First-principles data

crystal	space group	case	functional	remark	result	observed
K$_{3}$CrH$_{6}$	No. 225	-	HSE12s	-	calculated energy gap 5.06 eV	-
RuBiAs	P21/c	-	HSE06	-	calculated energy gap 0.00 eV	-
Sc$_{2}$IrRhPt$_{2}$Zn$_{2}$	No. 115	-	rSCAN	-	average DOS within approximately ±0.4 eV of the Fermi level 0.372 states/eV per atom	-
MgZnO2	Pmc21	neutral Zn interstitial, 32-atom cell, from the pure elements	MS0	doubtful: it includes the strain energy of another functional's geometry	defect formation enthalpy ΔH$_{f}$ 4.44 eV	-
Cd$_{2}$ZnS$_{2}$Te	No. 8	-	HSE06	-	calculated largest energy gap near the Fermi level 1.499 eV; calculated HOMO-LUMO energy gap ΔE$_{HL}$ 1.499 eV	-
Y$_{3}$NbRu$_{4}$	No. 123	iridium atom occupying a ruthenium lattice site (8-fold site), 1 in 16	GAM	-	average DOS within approximately ±0.4 eV of the Fermi level 0.559 states/eV per atom	-
Mg$_{2}$Y$_{3}$Sc	No. 123	neutral yttrium monovacancy (next to 8 Mg and 6 Y), 54-atom cell	r²SCAN	-	greatest distance moved by any host atom 0.279 Å	-
CaYIr	F-43m	(110) surface, 11.9 Å film	PBEsol	-	work function 3.12 eV	-
ScBi$_{3}$S$_{6}$(001)	No. 11	11.0 Å film	optPBE-vdW	-	E$_{vac}$ − E$_{CBM}$ 3.96 eV	-
Na$_{2}$SiTeO$_{6}$	No. 146	tantalum atom occupying a tellurium lattice site, 1 in 4	HSE06	-	lattice constant a 5.011 Å; cell parameter along the c axis 15.88 Å; mean dopant–neighbour distance over the 6 closest atoms 1.969 Å; change in cell volume per atom 0.866 %	-
SrPS4	P-1	(110) surface, 10.8 Å film	HSE12	-	calculated smallest valence-to-conduction band gap at the same k-point 3.909 eV	-
HfTi$_{5}$N$_{4}$	No. 2	oxygen atom occupying a nitrogen lattice site (next to 1 Hf and 5 Ti), 1 in 12	PBEsol	-	average DOS within approximately ±0.4 eV of the Fermi level 0.552 states/eV per atom	-
ZrGeSeTe$_{3}$	No. 36	-	HISS+SOC	-	calculated smallest valence-to-conduction band gap at the same k-point 1.292 eV; hole conductivity effective mass (directional harmonic mean) 0.487 m_e	-
chalcopyrite ZnSnN$_{2}$	-	-	r2SCAN+SOC	-	calculated energy gap 0.38 eV	-
Cu$_{3}$Nb$_{2}$O$_{8}$	No. 2	lutetium atom occupying a niobium lattice site, 1 in 4	r²SCAN	not the ground state	calculated largest energy gap near the Fermi level 1.109 eV; calculated HOMO-LUMO energy gap ΔE$_{HL}$ 0.439 eV	Cu3Nb2O8 (P-1): band gap = 2.5 eV (film, 145 nm, 295 K, UV-vis absorption edge)
Y$_{8}$Si$_{3}$Te$_{4}$Se	No. 166	neutral carbon interstitial, 32-atom cell, from the pure elements	HSE06	doubtful: it includes the strain energy of another functional's geometry	defect formation enthalpy ΔH$_{f}$ 2.07 eV	-
1T-VS2	P-3m1	Sn substituting for V, 1 in 9	rVV10	-	lattice constant a 3.346 Å; cell parameter along the c axis 5.706 Å; mean dopant–neighbour distance over the 6 closest atoms 2.558 Å; change in cell volume per atom 4.267 %	-
Hg$_{3}$Zn$_{2}$Se$_{2}$Te$_{3}$	No. 8	-	PBEsol+D3(BJ)	doubtful: it includes the strain energy of another functional's geometry	E$_{f}$ -0.13 eV/atom	-
Y$_{3}$Ag$_{2}$Al	No. 123	-	PET-OMAD-S (machine-learned potential)	-	E$_{f}$ -0.37 eV/atom	-
SrMg$_{9}$Ag$_{2}$	No. 191	-	BEEF-vdW	-	average DOS within approximately ±0.4 eV of the Fermi level 0.418 states/eV per atom	-
MgScIr$_{2}$Ga$_{2}$(11$\bar{2}$0)	No. 164	4.3 Å film	HSE06	-	calculated energy gap 0.00 eV	-
Y$_{5}$S$_{6}$	No. 12	-	MACE-MPA-0 (machine-learned potential)	-	E$_{f}$ -2.08 eV/atom	-
LN-type ZnTiO$_{3}$	-	germanium atom occupying a zinc lattice site, 1 in 8	r²SCAN	-	lattice constant a 5.135 Å; cell parameter along the c axis 13.70 Å; mean dopant–neighbour distance over the 6 closest atoms 2.215 Å; change in cell volume per atom 1.252 %	-
LiNbO3-type ZnGeO3	R3c	-	r²SCAN	-	lattice constant a 5.026 Å; cell parameter along the c axis 13.07 Å	-
Cd$_{8}$TeSe$_{4}$S$_{3}$	No. 8	-	SevenNet-l3i5 (machine-learned potential)	-	transverse sound velocity v$_{t}$ of the polycrystalline aggregate 1.648 km s⁻¹; Debye temperature from elastic constants 179.5 K	-
Pt$_{2}$Pd$_{2}$Sn(110)	No. 12	10.2 Å film	r²SCAN	-	avg. NN distance r$_{NN}$ 2.720 Å; distance between the top and bottom atomic planes of the slab 9.099 Å; minimum atomic pair distance r$_{min}$ 2.677 Å	-
Zr$_{4}$AsSeS$_{4}$	No. 8	-	HSE06	doubtful: it includes the strain energy of another functional's geometry	ΔE$_{mix}$ vs. C2/m Zr$_{4}$AsSe$_{5}$ and C2/m Zr$_{4}$AsS$_{5}$ -3.386 meV/atom	-
Cu$_{4}$Zn$_{3}$Al$_{2}$(10$\bar{1}$0)	No. 164	14.3 Å film	r2SCAN+rVV10	doubtful: it includes the strain energy of another functional's geometry	γ$_{surf}$ 1.49 J/m²	-
Ga$_{3}$Se$_{4}$	No. 215	neutral carbon interstitial, 28-atom cell	HSE06	-	average DOS within approximately ±0.4 eV of the Fermi level 0.218 states/eV per atom	-
LaZrN2	R-3m	neutral C interstitial, 28-atom cell	v2-sregTM	-	average DOS within approximately ±0.4 eV of the Fermi level 0.250 states/eV per atom	-
Cs2Li3I5	C2/m	-	MACE-MPA-0 (machine-learned potential)	-	polycrystalline shear modulus in the Voigt-Reuss-Hill approximation 5.69 GPa; polycrystalline Young's modulus (Hill) 14.45 GPa; Poisson's ratio (Hill) 0.270	-
InAl3P4	R3m	Cd substituting for In, 1 in 4	TPSS	doubtful: the moment doesn't fit the electron count, so bands are partly filled on this k-mesh	calculated largest energy gap near the Fermi level 0.966 eV; calculated HOMO-LUMO energy gap ΔE$_{HL}$ 0.000 eV	-